Simulation summary

CrFCl$_{2}$ (Immm, No. 71) was studied in SCAN (remark: doubtful: it includes the strain energy of another functional's geometry), where its ΔE$_{f}$ equals -2.10 eV atom⁻¹.
Cd$_{3}$Ag$_{2}$Au$_{4}$ (C2/m, No. 12) was studied in r²SCAN, where its ΔE$_{f}$ equals -0.13 eV atom⁻¹.
Within r²SCAN, Ni$_{3}$Ag$_{7}$ (C2/m, No. 12) is found to have a ΔE$_{f}$ of 0.24 eV atom⁻¹.
MnCa$_{2}$O$_{4}$ (I4/mmm, No. 139) was studied in GGA-PBEsol (remark: not the ground state), where its ΔE$_{f}$ equals -2.58 eV atom⁻¹.
H$_{4}$MnP$_{3}$NS$_{6}$ (R3, No. 146) was studied in HSE, where its ΔE$_{f}$ equals -0.41 eV atom⁻¹.
Within TM, TaMoN2 (P-6m2) is found to have a ΔE$_{f}$ of -0.78 eV atom⁻¹.
CuLiPb$_{2}$S$_{2}$F$_{2}$ (P$\bar{4}$m2, No. 115) was studied in HSE (remark: doubtful: it includes the strain energy of another functional's geometry), where its ΔE$_{f}$ equals -1.35 eV atom⁻¹.
Experiment gives PbAu2 (Fd-3m) a formation enthalpy of -9.29 kJ/mol (at 298 K, by solution calorimetry in liquid lead). Within RPA@r2SCAN, PbAu$_{2}$ (Fm$\bar{3}$m, No. 225) is found to have a ΔE$_{f}$ of 0.29 eV atom⁻¹.
Cs6TaNbTe8 (P-43m) was studied in r²SCAN, where its ΔE$_{f}$ equals -1.02 eV atom⁻¹.
Within GGA-PBEsol, GaPdW$_{4}$S$_{8}$ (F$\bar{4}$3m, No. 216) is found to have a ΔE$_{f}$ of -0.58 eV atom⁻¹.
Within PET-OMAD-S (machine-learned potential), PbRb$_{2}$Te$_{2}$ (Ibam, No. 72) is found to have a ΔE$_{f}$ of -0.73 eV atom⁻¹.
Within HSE, V$_{2}$WHfSi$_{4}$ (Pmm2, No. 25) is found to have a ΔE$_{f}$ of -0.27 eV atom⁻¹.